DFT results

ZnMgO₂ in C2, No. 5 / PBEsol / mean atomic volume: 12 Å³ per atom
CuBiOTe in P4/nmm, +1% biaxial strain in the (100) plane / PBEsol (remark: doubtful) / density of electronic states g(E) within roughly 0.2 eV on either side of the Fermi level: 0.095 states/eV per atom
Ga2NP in P3m1 / PBE / mean atomic volume: 16 Å³ per atom
HgYCsSe₃ in Cmcm, No. 63, (001) biaxial strain, ε_∥ = +2%, ε_⊥ = 0 / PBEsol / m_h* (harmonic average over directions): 0.405 mₑ / strain-induced change in total energy: 4.179 meV per atom / direction-averaged in-plane stress σ_ip (positive for tension): 1.085 GPa
AgTlSe2 in R-3m / PBEsol / ΔH_f: -0.1 eV per atom
ZnMnCdS₃ in Imm2, No. 44, biaxially strained by +0.75% in the (001) plane / PBE+U / highest spin magnetic moment among all atomic sites: 4.474 μB
NbVN2 in Imm2 / PBE / density of electronic states g(E) within roughly 0.4 eV on either side of the Fermi level: 0.187 states/eV per atom / energy relative to the Pmm2 ordering: -17.81 meV per atom
HfBaCs₂S₄ in P3̄m1, No. 164 / PBEsol / density of electronic states g(E) within roughly 0.2 eV on either side of the Fermi level: 0.790 states/eV per atom
CrCuMgO₄ in Pnma, No. 62 / r²SCAN / magnetization M: 0.1 Bohr magnetons per atom
WTeO₆ in P4cc, No. 103, pressure: 2.5 GPa / PBEsol / mean atomic volume: 13 Å³ per atom
delta2-MoN, ε_[0001] = +2.4%, uniaxial / LDA / density of electronic states g(E) within roughly 0.2 eV on either side of the Fermi level: 0.483 states/eV per atom / average v_F: 6.875 10⁵ m/s / strain-induced change in total energy: 11.50 meV per atom / tension-positive uniaxial stress: 15.75 GPa
Heusler Co₂ZnGe, keeping the FeCo₂Ge lattice / SevenNet-0 (machine-learned potential) (remark: without LO-TO splitting) / maximum zone-center phonon frequency (no LO-TO splitting): 210 cm^-1
Pd2Ge in Pnma / PBE / mean atomic volume: 16 Å³ per atom
InGa3Se3S in P3m1, +3% uniaxial strain along [1-100] / r2SCAN+rVV10 / mean atomic volume: 25 Å³ per atom
Nb₂O₅ in Cmmm, No. 65 / WC / mean atomic volume: 14 Å³ per atom [experimental value: Nb2O5 (C2/c): volume 11.91 Å³/atom (diffraction)]
CuSb₂Au in Cmmm, No. 65 / PBEsol (remark: doubtful: it includes the strain energy of another functional's geometry) / ΔH_f: 0.3 eV per atom
Mg₁₀GeBi in C2, No. 5, biaxially strained by +0.8% in the (001) plane / LDA / mean atomic volume: 22 Å³ per atom
BiSbS2I2 in Pmn21, +1% uniaxial strain along [100] / SevenNet-0+D3(BJ) (machine-learned potential) / mean atomic volume: 30 Å³ per atom
NbTa₂HfO₈ in Imm2, No. 44 / r²SCAN / lattice constant a: 6.804 Å / unit-cell parameter b: 6.939 Å / c: 6.088 Å / density: 8.796 g/cc / mean NN distance: 2.014 Å / minimum distance from Ta to its nearest neighbors: 1.953 Å
AlInPSb in R3m, No. 160 / PBEsol / density of electronic states g(E) within roughly 0.2 eV on either side of the Fermi level: 0.082 states/eV per atom
SnHf5N8 in F-43m / PBE / computed min. direct gap: 0.909 eV
PbGeSTe in Pmm2, on the lattice of PbSnSTe / PBEsol / mean NN distance: 2.814 Å / mean bond length between the Ge site and its 6 nearest neighbours: 3.088 Å
MoReO₆ in P4/mmm, No. 123, (001) biaxial strain, ε_∥ = +2.4%, ε_⊥ = 0 / PBEsol (remark: doubtful) / strain-induced change in total energy: 29.05 meV per atom
W₄SeTe₇ in Pm, No. 6, under +1.12% shear between [001] and [010] / PBE+D3(BJ) / mean NN distance: 2.719 Å / minimum distance from W to its nearest neighbors: 2.634 Å / longest center-to-vertex distance in the W coordination polyhedron: 2.876 Å
InFe₂Sb in P6̄m2, No. 187 / PBE / magnetization M: 1.0 Bohr magnetons per atom
Ni₃Pd in Fm3̄m, No. 225 / PBE (remark: without LO-TO splitting) / maximum zone-center phonon frequency (no LO-TO splitting): 225 cm^-1
cubic ZrH₂ / r²SCAN / mean atomic volume: 9 Å³ per atom [experimental value: ZrH2 (I4/mmm): volume 9.09 Å³/atom (diffraction)]
Mn in I4/mmm, No. 139 / r²SCAN / magnetization M: 0.0 Bohr magnetons per atom
SrSi₂ in R3̄m, No. 166 / r2SCAN+D4 (remark: doubtful: it includes the strain energy of another functional's geometry) / ΔH_f: -0.4 eV per atom [experimental value: SrSi2 (I41/amd): formation enthalpy -120.9 kJ/mol (298 K, Knudsen effusion mass spectrometry and weight loss)]
LaYSc2O6 in P4/mmm, on the lattice of LaYFe2O6 / PBEsol / computed band gap E_g: 2.4 eV
PbSi₄Ge₅ in I4̄m2, No. 119 / PET-OMAD-S (machine-learned potential) / mean atomic volume: 23 Å³ per atom
Si₄C₃Ge in P4̄3m, No. 215 / SevenNet-0 (machine-learned potential) / ΔH_f: 0.1 eV per atom